Simulation summary

| formula | space group | case | experimental value | functional | volume [Å³/atom] |
|---|---|---|---|---|---|
| fluorite-type CoSi2 | Fm-3m | -1.5% biaxial strain in the (001) plane | unstrained CoSi2 (Fm-3m): volume 12.87 Å³/atom (diffraction) | SevenNet-0 (machine-learned potential) | 12.8 |
| delafossite LaCuO2 | - | (0001) biaxial strain, ε = +1.5% | unstrained LaCuO2 (R-3m): volume 18.10 Å³/atom (diffraction) | r²SCAN | 18.4 |